First-principles data

Compound; Symmetry; observed; Theory; Result
NpS2; P4/nmm; -; r²SCAN; volume 20.8 Å³/atom
ZnO2; Pa-3; ZnO2 (Pa-3): band gap 4.6 eV (nanostructure, optical absorption); LDA+U; "calculated widest gap near the Fermi level 2.632 eV; calculated gap between filled and empty levels 2.632 eV"